Calculated properties

| formula | space group | system | theory | remark | result | observed |
|---|---|---|---|---|---|---|
| PtNi7Si8 | Cm, #8 | - | MACE-MPA-0 (machine-learned potential) | - | energy of formation -0.52 eV/atom | - |
| BaAlGe | P-6m2, #187 | - | DFT-PBEsol | - | energy of formation -0.51 eV/atom | - |
| SrFeNO2 | P4/mmm, #123 | -1% (001) biaxial strain | SevenNet-0 (machine-learned potential) | - | volume 11.7 Å³/atom | - |
| TaVN2 | P-6m2, #187 | -2.4% (10-10) biaxial strain | SCAN | - | calculated band gap 0.00 eV | - |
| ZnSiN2 | R-3m | - | vdW-DF2 | - | hole mass (harmonic mean over directions) 0.699 m_e; shear modulus (Hill average) 58.12 GPa; Young's modulus (Hill average) 157.7 GPa; elastic constant C11 467.8 GPa; elastic constant C12 111.1 GPa | - |
| InBr3 | - | two-dimensional (2D) nanosheet | PBE0@PBE | - | electron affinity 3.55 eV | - |
| Ga5Al2SbAs6 | R3m, #160 | - | SevenNet-0 (machine-learned potential) | - | shear modulus (Hill average) 23.84 GPa; Young's modulus (Hill average) 62.51 GPa; elastic constant C11 90.37 GPa; elastic constant C12 38.73 GPa; elastic constant C13 35.19 GPa; elastic constant C33 97.31 GPa | - |
| Mg4Zn3O7 | R3m, #160 | at a pressure of 8 GPa | CHGNet 0.3.0 (machine-learned potential) | - | volume 9.4 Å³/atom | - |
| P2O3 | P-3m1, #164 | - | PBE+D3(BJ)-ATM | - | volume 16.6 Å³/atom | P2O3 (P21/m): volume 16.60 Å³/atom (diffraction) |
| Sr6CN2Te | P4/mmm, #123 | - | DFT-HSE06 | - | calculated smallest direct gap 0.621 eV | - |
| CaMg | Imma, #74 | - | MEAM (force field) | - | volume 31.4 Å³/atom | - |
| Cd3SSe2 | Cm | -1.5% uniaxial strain along [001], other dimensions held | vdW-DF-C09 | - | hole mass (harmonic mean over directions) 0.266 m_e | - |
| InBi | P4/nmm, #129 | +1.5% (001) biaxial strain, out-of-plane dimension fixed | DFT (LDA) | - | density of states within about 0.2 eV of the Fermi level 0.302 states/eV per atom | - |
| GaInO3 | R3c, #161 | +3% (0001) biaxial strain, out-of-plane dimension fixed | WC | - | calculated band gap 0.94 eV | unstrained GaInO3 (β-Ga2O3 type, C2/m): band gap 3.3 eV (approximate) |
| tetragonal LaOCl | P4/nmm, #129 | +1.5% (100) biaxial strain | DFT-PBE | doubtful | hole mass (harmonic mean over directions) 1.079 m_e | - |
| ZrPI | P3m1 | - | PBE+D3(BJ) | without LO-TO splitting | top optical phonon 320 cm-1 | - |
| NbW2MoSe8 | P3m1, #156 | -3.6% (0001) biaxial strain | PBE+D3(BJ) | - | lattice constant a 3.195 Å; lattice constant c 25.79 Å; density 8.656 g/cm³; mean distance to the nearest neighbour 2.529 Å; shortest distance from Mo to its first shell of neighbours 2.513 Å; longest distance from Mo to its first shell of neighbours 2.513 Å | - |
| NbTi3Si8 | Pmm2 | - | DFT-PBEsol | - | lattice constant a 3.519 Å; lattice constant b 3.570 Å; lattice constant c 13.44 Å; density 4.536 g/cm³; mean distance to the nearest neighbour 2.495 Å | - |
| Li2TaAsO6 | R-3, #148 | - | r²SCANh | - | calculated smallest direct gap 4.411 eV | - |
| CaPbHf2O6 | P4/mmm | - | SevenNet-0+D3(BJ) (machine-learned potential) | - | lowest optical phonon at the zone centre (negative if imaginary) -194.6 cm⁻¹ | - |
| InGa2Al2N5 | R3m, #160 | uniaxial [1-100] strain of +3%, laterally clamped | DFT-PBEsol | - | mean electron mass 0.16 m_e | - |
| ZnSnO3 | C2/m | +1.6% biaxial strain in the (100) plane, other dimensions held | DFT-PBE | - | energy relative to the unstrained cell 5.006 meV/atom; mean in-plane stress, positive in tension 4.118 GPa | - |
| Ti2SiGeO8 | Immm | +1% biaxial strain in the (001) plane | DFT-PBEsol | - | hole mass (harmonic mean over directions) 1.660 m_e; energy relative to the unstrained cell 3.706 meV/atom; mean in-plane stress, positive in tension 6.656 GPa | - |
| NiSc | Pm-3m, #221 | - | CHGNet 0.3.0 (machine-learned potential) | - | volume 15.9 Å³/atom | volume 15.94 Å³/atom (diffraction) |